Computed values

crystal  symmetry  system  theory  remark  result  measured
Ge$_{6}$Ni$_{7}$Zr$_{4}$  Im-3m, #229  -  PBE  -  enthalpy of formation -0.62 eV per atom  -
W2S3Se  Pmn21  Bi substituting for Se, 1 in 4  PBE0  -  theoretical maximum gap around the Fermi energy 0.751 eV; theoretical energy separation between the highest filled and lowest empty states 0.000 eV  -
As$_{2}$Sb$_{2}$SeTe$_{5}$  -  2D form  GLLB-SC  -  theoretical bandgap 0.59 eV  -
MoWN2  P-6m2  (11-20) surface, 5.7 Å film  rev-vdW-DF2  doubtful: it includes the strain energy of another functional's geometry  surface energy σ 2.28 J/m^2  -
ordered Hf$_{0.5}$Zr$_{0.5}$Si  -  (001)-oriented film, roughly 12 angstroms thick, using the ordered phase's crystallographic axes  PBE  -  electron work function 3.17 eV  -
ordered Zr$_{0.5}$Ti$_{0.5}$O$_{2}$ (010) surface  P2$_{1}$/m, #11  film thickness 5.4 Å  PBEsol  -  theoretical bandgap 3.41 eV  bulk Zr0.5Ti0.5O2 (alloy, Pbcn): band gap = 3.65 eV (diffuse reflectance at room temperature)
Ni$_{3}$Te$_{2}$  P2$_{1}$/m, #11  -  LDA  -  density of electronic states g(E) within roughly 0.2 eV on either side of the Fermi level 0.908 states/eV per atom  -
Br$_{6}$CdTi  -  2D form  r2SCAN  doubtful: it includes the strain energy of another functional's geometry  enthalpy of formation -1.35 eV per atom  -
As$_{2}$GaIn$_{2}$Sb (010) surface  Imm2, #44  film thickness 6.4 Å  PET-MAD-S 1.6 (machine-learned potential)  -  surface energy σ 0.63 J/m^2  -
AlLaN$_{6}$Sc$_{4}$  C2/m, #12  -  PBEsol  -  mean atomic volume 12.0 A^3/atom  -
PS$_{3}$Sn  R-3, #148  2D form, 1L nanosheet  GLLB-SC  -  electron band mass 0.79 m₀  -
HfS$_{4}$Sn  P-3m1, #164  substitutional P on the S site (PS) (next to 3 Hf), 1-in-16 replacement  PBE+D3(BJ)  doubtful  cell spin magnetic moment 0.221 Bohr magnetons; largest on-site spin moment 0.032 Bohr magnetons  -
zircon-type hafnium(IV) silicate  -  substitutional As on the O site (AsO), 1-in-24 replacement  PBEsol  -  cell spin magnetic moment 1 Bohr magnetons; largest on-site spin moment 0.359 Bohr magnetons  -
Hf$_{4}$SSe$_{4}$Te$_{3}$  P3m1, #156  -  PBE+D3(BJ)  -  unit-cell parameter a 7.510 Å; unit cell dimension c 6.357 Å; calculated density 7.725 g/cm^3; average nearest-neighbor distance ⟨d$_{NN}$⟩ 2.671 Å; mean spacing of neighbouring layers 6.357 Å  -
Ge$_{3}$Si$_{7}$VW$_{4}$  Cm, #8  neutral W vacancy defect (Va$_\text{W}$) (site 3 of 4), supercell size: 30 atoms  MS2  doubtful: the average over energy may be far from the value at the Fermi level itself, and can even change the other way  density of electronic states g(E) within roughly 0.4 eV on either side of the Fermi level 0.272 states/eV per atom  -
CoNi$_{3}$  P6$_{3}$/mmc, #194  -  LDA  -  density of electronic states g(E) within roughly 0.2 eV on either side of the Fermi level 1.561 states/eV per atom; spin polarization ratio near the Fermi energy -77.13 %; largest on-site spin moment 1.673 Bohr magnetons  CoNi3 (Fm-3m): ordered moment = 1.9 μB (for Co, neutron diffraction)
ZrSeTe  P3m1  -  vdW-DF  -  density of electronic states g(E) within roughly 0.4 eV on either side of the Fermi level 0.240 states/eV per atom  -
zinc-blende gallium mononitride (110) surface  F-43m, #216  film thickness 7.9 Å  Stillinger-Weber (force field)  -  surface energy σ 2.42 J/m^2  -
H$_{2}$Mg$_{4}$O$_{5}$  P-3m1, #164  -  PBE+D3(BJ)  -  unit-cell parameter a 3.021 Å; unit cell dimension c 11.89 Å; calculated density 3.166 g/cm^3; average nearest-neighbor distance ⟨d$_{NN}$⟩ 1.689 Å; mean spacing of neighbouring layers 11.89 Å  -
TiP-type hafnium monophosphide  -  neutral Hf vacancy defect (VHf), 32-atom simulation cell, Hf-rich chemical potentials  PET-OMat-S (machine-learned potential)  -  formation enthalpy 3.04 eV  -
ordered InSb$_{0.5}$As$_{0.5}$ (100) surface  P-4m2, #115  film thickness 15.9 Å  SevenNet-l3i5 (machine-learned potential)  -  surface energy σ 0.34 J/m^2  -
ordered GeS$_{0.5}$Se$_{0.5}$  P2$_{1}$/m, #11  -  rVV10  -  Voigt–Reuss–Hill shear modulus 16.77 GPa; aggregate Young's modulus Y (VRH) 42.42 GPa; Poisson's ratio ν$_{H}$ in the Hill approximation 0.265; hole effective mass (harmonic mean over directions) 0.561 m₀  -
YScInN3  I4mm  -  HSE06  -  theoretical bandgap 1.75 eV  -
Cl$_{6}$LuY  P-6, #174  neutral interstitial Y (Y$_\text{i}$), 24-atom host supercell, chemical potentials taken from the elemental phases  PBEsol  doubtful: it relaxed to a cell whose proportions differ from the given one's by over 8%  formation enthalpy 2.22 eV  -
FeNi$_{2}$  I4/mmm, #139  -  PBE  -  mean atomic volume 11.2 A^3/atom  -
In$_{3}$P$_{2}$Sb  I-4m2, #119  -  PBE  -  bulk elastic modulus 50 GPa  -
S$_{3}$SeSnZr  P3m1, #156  substitutional N on the Se site (NSe), 1-in-4 replacement  r2SCAN+D3(BJ)  -  unit-cell parameter a 3.675 Å; unit cell dimension c 11.90 Å; average distance from the dopant site to its 3 nearest neighbors 2.209 Å; atomic volume change ΔΩ/Ω$_{0}$ -1.797 %  -
InAl3As4  Amm2  -  GFN1-xTB (tight binding)  -  mean atomic volume 22.1 A^3/atom  -
L12 Fe$_{3}$Pt (111) surface  -  film thickness 4.3 Å  LDA  -  density of electronic states g(E) within roughly 0.2 eV on either side of the Fermi level 1.407 states/eV per atom; spin polarization ratio near the Fermi energy -65.04 %; largest on-site spin moment 2.778 Bohr magnetons  -
AlIn2GaTe4  I222  -  PET-MAD-S 1.6 (machine-learned potential)  doubtful: the cell and its end members may not have kept one structure  mixing energy relative to In$_{3}$GaTe$_{4}$ and Al$_{3}$GaTe$_{4}$ in the I-42m structure 65.76 meV per atom  -
CNNb$_{2}$  R-3m, #166  -  PBEsol  -  enthalpy of formation -0.96 eV per atom  -
CaNPZr  R3m, #160  -  BLYP  -  theoretical bandgap 0.00 eV  -